First-principles data

| Formula | Space group | System | experiment | Theory | Remark | Result |
|---|---|---|---|---|---|---|
| trigonal ordered Mg0.5Zn0.5O | P3m1, trigonal | 50% unlike-species pairs, P3m1 ordering | - | AM05+U | doubtful: it includes the strain energy of another functional's geometry | energy per atom referenced to the P3m1-ordered phase with 17% unlike pairs -4.957 meV/atom |
| CoPd | P-6m2 | - | - | DFT (PBE) | - | unscreened plasma frequency along c 5.867 eV; direction-averaged resistivity scaling figure of merit (ρ_0λ) 7.212 10⁻¹⁶ Ω m²; (ρλ)_ab 6.836 10⁻¹⁶ Ω m²; ρλ figure of merit for c-axis transport 8.104 10⁻¹⁶ Ω m² |
| tetragonal K3Ta2NbO9 | P4/mmm, tetragonal | - | - | DFT (PBEsol) | doubtful | reciprocal of the direction-averaged inverse hole effective mass 1.477 mₑ |
| cubic rhenium(VI) oxide | - | +1% axial strain in the [001] direction | - | MACE-MPA-0 (machine-learned potential) | - | E(ε) − E(0) 2.397 meV/atom; σ (uniaxial, tension positive) 5.562 GPa |
| 2H-WSSe | - | +1.5% shear deformation between [1-100] and [11-20] | - | PET-MAD-S 1.6+D3(BJ) (machine-learned potential) | - | E(ε) − E(0) 1.207 meV/atom; shear stress τ 1.322 GPa |
| KO3Cl | Pnma | - | volume = 17.35 Å³/atom (296 K, diffraction) | DFT (LDA) | - | volume per atom 15.6 Å³ per atom |
| trigonal ordered ZnS0.625Se0.375 | P3m1, trigonal | -1% axial strain in the [1-100] direction | - | DFT (r2SCAN) | - | a 3.854 Å; c-axis lattice parameter 25.47 Å; D_calc 4.631 g cm⁻³; mean nearest-neighbour distance 2.354 Å; shortest center-to-vertex distance in the Se coordination polyhedron 2.408 Å; maximum first-shell Se–neighbour separation r_max 2.457 Å |
| W2Se3S | - | sheet, +1% biaxial strain in its plane | - | DFT (PBEsol) | doubtful | ionization potential (IP) 5.47 eV |